Simulation summary

Task: estimate the r²SCAN+rVV10 result for Ti4Co7Ge3Si3 (R3m, #160).
Answer: DOS near E_F (about ±0.4 eV) 0.721 states/eV per atom

Task: estimate the MS1 result for rocksaline MgMoN2(11-20) surface (5.8 Å thick film) (remark: doubtful: it includes the strain energy of another functional's geometry).
Answer: specific surface energy 3.2 J/m^2

Task: estimate the r2SCAN meta-GGA result for ZrSnS4(100) surface (P2_1, #4) (12.5 Å thick film).
Answer: average nearest-neighbor distance ⟨d_NN⟩ 2.450 angstrom, height difference between the highest and lowest nuclei in the film 12.13 angstrom and shortest interatomic distance 2.388 angstrom

Task: estimate the DFT (PBEsol) result for CdSn4Te5(100) surface (I4/m, #87) (9.8 Å thick film).
Answer: average nearest-neighbor distance ⟨d_NN⟩ 2.958 angstrom, height difference between the highest and lowest nuclei in the film 8.873 angstrom and shortest interatomic distance 2.906 angstrom

Q: What does mBEEF give for a neutral vacant Nb site (next to 14 Nb) in Nb5In (P4/mmm, #123) (24-site supercell)?
A: The DOS near E_F (about ±0.4 eV) is 0.913 states/eV per atom.

Q: What does r²SCAN+D3(BJ) give for VSn2Se6 (P-31m) (remark: doubtful: the cells may differ in a second way, such as a distortion that only some of them made, so their differences needn't come from the stated change)?
A: The DOS near E_F (about ±0.2 eV) is 0.386 states/eV per atom.

Q: What does PET-OMat-S (machine-learned potential) give for honeycomb layered Na3SbCo2O6?
A: The average volume per atom is 11 Å³/atom.

Q: What does AM05 give for the neutral O self-interstitial in SrMnAsO6 (P312, #149) (27-site supercell) (remark: doubtful: the run may have ended in a false, metastable or unconverged electronic or spin state)?
A: The DOS near E_F (about ±0.4 eV) is 0.345 states/eV per atom, the degree of spin polarisation around E_F is 64.67 %, the total spin magnetic moment of the cell is 7.2 μB and the maximum spin magnetic moment on a single atom is 2.264 μB.

Q: What does r2SCAN meta-GGA give for Ti3Sb(111) surface (Pm-3m, #221) (11.8 Å thick film)?
A: The DOS near E_F (about ±0.2 eV) is 1.249 states/eV per atom.

Task: estimate the MACE-MPA-0 (machine-learned potential) result for neutral antisite Ga on the Al sublattice (next to 4 As) in Ga5Al2As6Sb (Cm, #8) (42-atom host supercell, chemical potentials taken from the elemental phases).
Answer: ΔE_f 0.3 eV

Task: estimate the r2SCAN meta-GGA result for HfZrTiN3 (P2/m).
Answer: length of lattice vector a 5.483 angstrom, lattice parameter b 3.159 angstrom and c 7.670 angstrom

Q: What does GAM give for a substitutional Cu impurity at the Mn site in Mn2Cr3GaS8 (R-3m, #166) (substituted fraction x = 1/4) (remark: doubtful: the moment doesn't fit the electron count, so bands are partly filled on this k-mesh)?
A: The total spin magnetic moment of the cell is 3.003 μB and the maximum spin magnetic moment on a single atom is 4.295 μB.

Task: estimate the r2SCAN meta-GGA result for a (100) film of RuRh8 (about 8 Å thick ({110} on the underlying cubic axes), with Au for the outermost Rh).
Answer: work function 5.2 eV

Q: What does r²SCAN+rVV10 give for Na3CrO4(100) surface (I-42m, #121) (7.5 Å thick film)?
A: The electron affinity is 3.5 eV.

Q: What does r2SCAN meta-GGA give for the (10-10) surface of Ti2Co3Ge (P63/mmc) (12.5 Å film)?
A: The specific surface energy is 2.8 J/m^2.

Q: What does SOGGA give for alpha-GaBr2(001) surface (15.0 Å thick film)?
A: The ionization energy is 6.6 eV.

Q: What does HSE06 hybrid DFT give for SnGe5SSe5 (Pm)?
A: The theoretical largest E_g near the Fermi energy is 0.429 eV and the theoretical HOMO-LUMO gap is 0.429 eV.

Task: estimate the SG4 result for Au13Cu2 (P-1, #2) (remark: doubtful: it includes the strain energy of another functional's geometry).
Answer: E_form 0.0 eV/atom

Q: What does HSE06 hybrid DFT give for the (100) surface of SrCu2SiS4 (I-42m) (12.3 Å film)?
A: The theoretical energy gap is 2.6 eV.
In the lab, bulk SrCu2SiS4 (trigonal) shows a band gap of 3.04 eV.

Q: What does rSCAN give for Rb2GeClIBr2 (Immm, #71)?
A: The theoretical energy gap is 1.1 eV.

Q: What does DFT (PBEsol) give for the (10-11) surface of SrRu2O6 (P-31m) (6.8 Å film)?
A: The electron affinity is 4.6 eV.

Task: estimate the SOGGA11-X result for a neutral Ga-on-In antisite (site 1 of 2) in In3GaP4 (I-42m) (32-atom cell).
Answer: theoretical largest E_g near the Fermi energy 3.211 eV and theoretical HOMO-LUMO gap 3.211 eV
As measured, In0.75Ga0.25P (P63mc) has a band gap of 1.6 eV (nanostructure, 10 K, photoluminescence assigned to band-to-band emission).

Task: estimate the r²SCAN+SOC result for a neutral vacant Pt site in LaPt2Al3 (P6/mmm, #191) (36-atom host supercell, chemical potentials taken from the elemental phases).
Answer: ΔE_f 2.2 eV

Task: estimate the BEEF-vdW result for a neutral Ir vacancy (site 1 of 3) in Sr2Ir4InGe3 (P-4m2) (30-atom cell).
Answer: DOS near E_F (about ±0.4 eV) 0.482 states/eV per atom

Task: estimate the r2SCAN meta-GGA result for a substitutional Cs impurity at the Ba site in Ba2LaTaO6 (R-3, #148) (25% Cs doping).
Answer: theoretical largest E_g near the Fermi energy 4.209 eV and theoretical HOMO-LUMO gap 0.000 eV

Task: estimate the HSE06 hybrid DFT result for the (010) surface of Rb2LiAs (Cmcm) (16.4 Å film).
Answer: electron affinity 2.1 eV

Q: What does TM give for HfTaSnSe6 (Cm, #8)?
A: The DOS near E_F (about ±0.2 eV) is 0.245 states/eV per atom.

Task: estimate the DFT-LDA result for InSbSe2(11-20) surface (R-3m, #166) (18.7 Å thick film).
Answer: work function 4.4 eV

Q: What does DFT (PBEsol) give for a neutral V vacancy in Nb6VPt (I4/mmm) (32-atom cell, from the pure elements)?
A: The ΔE_f is 2.0 eV.

Q: What does r2SCAN meta-GGA give for ZrIrCoZn(110) surface (F-43m, #216) (8.7 Å thick film)?
A: The work function is 4.3 eV.

Task: estimate the r2SCAN meta-GGA result for the (110) surface of Mn2As2O7 (C2/m) (15.7 Å film) (remark: not the ground state; doubtful: the result may have an error that comes from the set-up or the analysis).
Answer: maximum spin magnetic moment on a single atom 4.417 μB

Q: What does HISS give for InAl3N4 (P2_1, #4)?
A: The theoretical largest E_g near the Fermi energy is 4.650 eV and the theoretical HOMO-LUMO gap is 4.650 eV.